Simulation summary

compound  space group  case  method  heat of formation [eV/atom]  experiment
IrGa₃  P4₂/mnm  -  r2SCAN meta-GGA  -0.38  formation enthalpy -165 kJ/mol (298 K, direct synthesis calorimetry)
2H delafossite copper aluminum oxide  -  -  r2SCAN+U+rVV10  -2.38  -
YCo₂In  Pmma  -  r2SCAN meta-GGA  -0.29  -
Lu6Mn23  Fm-3m  -  r2SCAN meta-GGA  -0.11  -
Mn₃B  Pnma  -  r2SCAN meta-GGA  -0.22  -
B11 TiAg  P4/nmm  -  r2SCAN meta-GGA  -0.06  formation enthalpy -3.199 kJ/mol (powder, direct synthesis calorimetry)
dhcp FeH  P63/mmc  -  r2SCAN meta-GGA  0.07  -
ScMg₂Al  F-43m  -  r2SCAN meta-GGA  -0.14  -
ReFe₁₅  Pm-3m  -  r2SCAN meta-GGA  0.03  -
Zn₈Te₇S  F-43m  -  r2SCAN+rVV10  -0.56  -
ThNiSi3  Cmmm  -  r2SCAN meta-GGA  -0.65  -
YMn₆Ge₆  P6/mmm  -  r2SCAN meta-GGA  -0.28  -
YBO3  Cmcm  -  HSE06 hybrid DFT  -3.27  -
LiSr₄B₃N₆  Im-3m  -  r2SCAN meta-GGA  -1.28  -
Hf7SiO16  P1  -  r2SCAN meta-GGA  -3.62  -
LiMgAlH₆  P321  -  r2SCANh  -0.26  formation enthalpy -186.4 kJ/mol
CeThN2  R-3m  -  r2SCAN meta-GGA  -1.73  -
Ni₅Pd₂  Ibam  -  r2SCAN meta-GGA  0.10  -
BaMg₂S₃  Immm  -  r2SCAN meta-GGA  -1.90  -
TcNi  P4/mmm  -  r2SCAN meta-GGA  0.05  -
ZnC5PO3NH6Cl2  P21/c  -  r2SCAN+D4  -0.73  -
Ga₄Sn₃O₁₂  P-1  -  r2SCAN+rVV10  -1.95  -
C₅H₁₀N₂F₂  C2/c  -  r2SCAN+rVV10  -0.38  -
mcbirneyite (copper(II) orthovanadate)  -  -  r2SCAN+U  -1.64  -
AgGaGeS4  I-4  no spin  r2SCAN meta-GGA  -0.54  -
ScPd2B  P6222  -  r2SCAN meta-GGA  -0.68  -
LaMn₄Si₂  Cmmm  -  r2SCAN meta-GGA  -0.41  -
monoclinic barium disilicate  -  -  r2SCAN meta-GGA  -3.17  BaSi2O5 (Pnma): formation enthalpy -609 kcal/mol (298 K)
Mn₄Co₃  I4/mmm  -  r2SCAN meta-GGA  -0.15  -
CsCl-type NiIn  -  -  r2SCAN meta-GGA  -0.12  NiIn (P6/mmm): formation enthalpy -47.3 kJ/mol (at 298 K)
FeNiPt₆  P4/mmm  -  r2SCAN meta-GGA  -0.20  -
ZrAuIn  F-43m  -  r2SCAN meta-GGA  -0.62  -